First-principles data

PtRuO4 (space group Cmmm), N_{O} center (next to 1 Pt and 2 Ru), 1 of 16 replaced by DFT (PBEsol) => lattice parameter a 6.374 angstrom, lattice constant b 6.381 angstrom, unit-cell parameter c 3.124 angstrom, mean dopant-site bond length (CN = 3) 1.912 angstrom, lattice volume change on a per-atom basis 0.063 %
zinc-blende indium arsenide by DFT (PBE) => lattice parameter a 6.187 angstrom [measured: a = 6.058 Å (zincblende, ambient conditions)]
Cd6S5Te (space group P3m1), Li_{Cd} center (site 4 of 6), 16.7% Li-doped by DFT (PBEsol) => lattice parameter a 4.123 angstrom
ZnTa2S4 (space group P-3m1), Ni_{Zn} center, 1 of 4 replaced by PBE+D3(BJ) => lattice parameter a 3.356 angstrom, unit-cell parameter c 11.94 angstrom, mean dopant-site bond length (CN = 6) 2.421 angstrom, lattice volume change on a per-atom basis -1.268 %
PtSeTe (space group P3m1) by DFT (PBE) => lattice parameter a 3.950 angstrom, unit-cell parameter c 5.233 angstrom
Cu (space group Fm-3m) by DFT (PBEsol) => lattice parameter a 3.568 angstrom, mass per unit volume 9.291 g/cm³, average nearest-neighbor distance ⟨dNN⟩ 2.523 angstrom, mean separation ⟨d⟩ between copper and its 12 closest neighbors 2.523 angstrom [measured: a = 3.6 Å, density 8960 kg/m³ (at STP)]
ordered GaP0.5Sb0.5 (space group P3m1) by DFT (r2SCAN) => lattice parameter a 4.082 angstrom, unit-cell parameter c 6.762 angstrom, mass per unit volume 4.972 g/cm³, average nearest-neighbor distance ⟨dNN⟩ 2.443 angstrom, mean separation ⟨d⟩ between phosphorus and its 4 closest neighbors 2.440 angstrom
cubic aluminum arsenide, Mg_{Al} center, 1 of 16 replaced by DFT (r2SCAN) => lattice parameter a 5.694 angstrom, mean dopant-site bond length (CN = 4) 2.565 angstrom, lattice volume change on a per-atom basis 0.978 %
WMoTe4 (space group P21/m), Bi substituting for Te (site 3 of 4), 1 in 16 by PBE+D3(BJ) => lattice parameter a 6.303 angstrom, lattice constant b 3.480 angstrom, unit-cell parameter c 13.37 angstrom, mean dopant-site bond length (CN = 3) 2.856 angstrom, lattice volume change on a per-atom basis -0.354 %
ReAg2Cl6 (space group R-3), Cd substituting for Ag, 25% Cd by rev-vdW-DF2 => lattice parameter a 6.499 angstrom, unit-cell parameter c 16.85 angstrom, mean dopant-site bond length (CN = 3) 2.587 angstrom, lattice volume change on a per-atom basis 0.298 %
ZnPd2 (space group Pnma) by DFT (PBE) => lattice parameter a 5.404 angstrom, lattice constant b 4.194 angstrom, unit-cell parameter c 7.846 angstrom, mass per unit volume 10.39 g/cm³, average nearest-neighbor distance ⟨dNN⟩ 2.604 angstrom, shortest interatomic distance 2.598 angstrom [measured: a = 5.35, b = 4.14, c = 7.65 Å (on the paper's own axes)]
TiNbSiGe (space group Pmmm), Ta_{Nb} center (site 1 of 2), 12.5% Ta-doped by DFT (PBE) => lattice parameter a 3.614 angstrom, lattice constant b 4.663 angstrom, unit-cell parameter c 7.577 angstrom, mean dopant-site bond length (CN = 12) 2.859 angstrom, lattice volume change on a per-atom basis -0.005 %